Al3AsPSb(010) slab (space group Cm, #8), d_slab = 6.1 Å
functional: HSE06@PBE
computed min. direct gap: 0.925 eV

MgCl2 (space group Pmma), sheet, 2 layers
functional: HSE06
computed min. direct gap: 5.934 eV
experiment: bulk MgCl2 (R-3m): band gap 9.2 eV

ordered Sn0.5Ge0.5S2 (space group I4_1/a, #88)
functional: HSE06@PBE
computed min. direct gap: 2.251 eV

B2 CsI(110) slab, d_slab = 12.7 Å
functional: HSE06
computed min. direct gap: 4.418 eV
experiment: bulk CsI (CsCl type, Pm-3m): band gap 6.1 eV

SnGeSSe3 (space group Pm), sheet, 1 layer
functional: r2SCAN+D3(BJ)
computed min. direct gap: 0.690 eV

ordered Ge0.5Si0.5O2 (space group P-42_1m, #113)
functional: r²SCAN
computed min. direct gap: 3.621 eV

CdPbSeTe (space group R3m, #160)
functional: HSE06@PBE
computed min. direct gap: 1.226 eV

chalcopyrite As2CdGe(110) slab, d_slab = 12.6 Å
functional: PW91
computed min. direct gap: 0.773 eV
experiment: bulk As2CdGe (I-42d): band gap 0.53 eV

GeSc2SeTe3 (space group Imm2)
functional: r²SCAN
computed min. direct gap: 0.709 eV

α-BrNTi (space group Pmmn, #59), 2D slab, 2 layers thick
functional: r2SCAN+rVV10
computed min. direct gap: 0.874 eV

GeO4Sn2Zn (space group Pm, #6), 2D slab, 2 layers thick
functional: MS2
computed min. direct gap: 1.538 eV

In3PAsSb (space group Imm2), (100) surface, 6.5 Å film
functional: LDA
remark: doubtful: the gap is so narrow that the bands may be crossed or inverted
computed min. direct gap: 0.610 eV